Simulation summary

Tersoff (force field) gives orthorhombic tridymite (silica) [C222_1, No. 20] a mean atomic volume of 15.7 Å^3/atom. In experiments on SiO2 (C2221), the volume is 15.08 Å³/atom (diffraction). SevenNet-0 (machine-learned potential) gives Ni3Sn2Sb2 [Cm, No. 8] a lowest ω_opt(Γ) (< 0 if imaginary) of 64.04 cm⁻¹. GGA-PBE predicts that InGa5N6 [R3, No. 146] (+1.6% biaxial strain in (11-20), no Poisson relaxation) has an average distance from each atom to its closest neighbor of 2.001 Å, a minimum distance from In to its nearest neighbors of 2.162 Å and a longest In–neighbour distance in the first coordination sphere of 2.170 Å. GLLB-SC predicts that Mg6CdZnO8 [P4/mmm, No. 123] (+2% [001] uniaxial strain) has an electron effective mass of 0.32 m_e. GGA-PBE gives barium orthoplumbate [I4/mmm, No. 139] (in the unit cell of Ba2HfO4) a computed E_g of 1.46 eV. As measured, unstrained Ba2PbO4 (I4/mmm) has a band gap of 1.45 eV (powder, diffuse reflectance). r²SCAN+D3(BJ) predicts that chalcopyrite lithium indium telluride has a G_VRH of 11.90 GPa, a Young's modulus (Voigt–Reuss–Hill average) of 31.29 GPa, an elastic tensor component C11 of 36.64 GPa, an elastic tensor component C12 of 21.33 GPa and an elastic tensor component C13 of 24.56 GPa. GGA-PBEsol predicts that Ta2NbPN2 [Pm, No. 6] has an electronic DOS in a window of about ±0.2 eV centered on the Fermi energy of 0.241 states/eV per atom. rev-vdW-DF2 gives a 2D slab of PdNb2S6 (-2% in-plane biaxial strain) an electronic DOS in a window of about ±0.2 eV centered on the Fermi energy of 0.160 states/eV per atom, a strain energy of 9.818 meV/atom and a mean in-plane 2D stress (positive = tensile) of -2.432 N/m. GGA-PBEsol gives τ-AlMn [P4/mmm, No. 123] an electronic DOS in a window of about ±0.2 eV centered on the Fermi energy of 0.537 states/eV per atom, an average band velocity magnitude at E_F of 4.839 10⁵ m/s, an electron spin polarization in an energy window around E_F of -40.58 % and a highest spin moment of any atom of 2.589 μB. Experiment gives AlMn (τ, P4/mmm) an ordered moment of 1.94 μB (for Mn). GGA-PBE gives a sheet of CrBr3 (+0.5% biaxial strain in its plane) a total magnetic moment per atom of 0.75 μ_B/atom. AM05 predicts that Cd3Hg2Te5 [R3m, No. 160] (under biaxial strain of +2% in the (100) plane) has a strain energy of 5.352 meV/atom and a direction-averaged in-plane stress σ_ip (positive for tension) of 1.267 GPa. GGA-PBEsol gives PbHg2SeTe2 [Imm2, No. 44] an electron effective mass of 0.19 m_e. MACE-MPA-0 (machine-learned potential) predicts that PtZn2 [Fm-3m, No. 225] has a bulk modulus K of 101 GPa. GGA-PBEsol predicts that MnZn6 [Cmmm, No. 65] (remark: doubtful) has a mean atomic volume of 14.4 Å^3/atom. r²SCAN predicts that B2 CaPd has an electronic DOS in a window of about ±0.2 eV centered on the Fermi energy of 0.346 states/eV per atom. HSE06@PBE gives In2GaPAs2 [P-4m2] a computed smallest direct gap of 0.770 eV.